Calculated properties

## trigonal W2TiTa3C3 in P3m1
MACE-MPA-0 (machine-learned potential) results
remark: doubtful: the cell is unstable against strain in DFT
elastic constant C44: 60.67 GPa
Poisson's ratio (Hill average): 0.332
longitudinal speed of sound in a polycrystal: 5.248 km/s
transverse speed of sound in a polycrystal: 2.632 km/s
elastic Debye temperature: 372.0 K

## SnMgSe2 in Pmc21, on the lattice of PbMgSe2
DD-r2SCANH results
calculated band gap: 2.5 eV

## monoclinic Mg2BeTe2Se in Cm
r2SCAN results
bulk modulus: 45 GPa

## Fe4CoNi15 in P4/mmm
HSE06 results
volume: 11 Å³/atom

## rhombohedral Ga3Se3S in R-3m
SevenNet-0 (machine-learned potential) results
volume: 22 Å³/atom

## tetragonal Ni2CoGe in P4/mmm, on the lattice of CoNi2Sn
PBEsol results
magnetic moment: 0.3 μB/atom

## monoclinic FeCuO2 in C2/m, +1.2% biaxial strain in the (001) plane
MACE-MPA-0 (machine-learned potential) results
remark: doubtful
volume: 12 Å³/atom
experiment: unstrained FeCuO2 (R-3m): volume = 11.41 Å³/atom (diffraction)

## tetragonal Hf5Se4 in I4/m
r2SCAN results
density: 10.52 g/cm³
mean distance to the nearest neighbour: 2.755 Å
lattice constant a: 10.42 Å
lattice constant c: 3.513 Å
mean distance from the Se site to its 6 nearest neighbours: 2.773 Å

## hexagonal Al3AgNiPtZr3 in P-6
r2SCAN results
bulk modulus: 142 GPa

## tetragonal Al2CoIr in P4/mmm, +3% biaxial strain in the (001) plane
r2SCAN results
remark: doubtful
energy relative to the unstrained cell: 27.16 meV/atom

## orthorhombic HCl in Pnma, at 1.5 GPa
HSEsol results
calculated band gap: 7.2 eV

## Sr3MoO6 in C2/m, at 20 GPa
HSE06 results
calculated band gap: 3.8 eV

## orthorhombic TiSe in Pnma, -0.8% uniaxial strain along [001]
r2SCAN results
volume: 17 Å³/atom
experiment: unstrained TiSe (Pnma): volume = 17.56 Å³/atom (diffraction)

## Ag2ZrCl6 in R-3
r2SCAN+D3(BJ) results
volume: 24 Å³/atom

## TaMoSi3C5 in R3m
SCAN+rVV10 results
calculated band gap: 0.0 eV

## tetragonal Pd2Ni2Fe7Re3 in P4mm
r2SCAN results
remark: doubtful
density of states within about 0.4 eV of the Fermi level: 0.853 states/eV per atom
spin polarisation near the Fermi level: -41.54 %
largest spin moment on one atom: 3.032 μB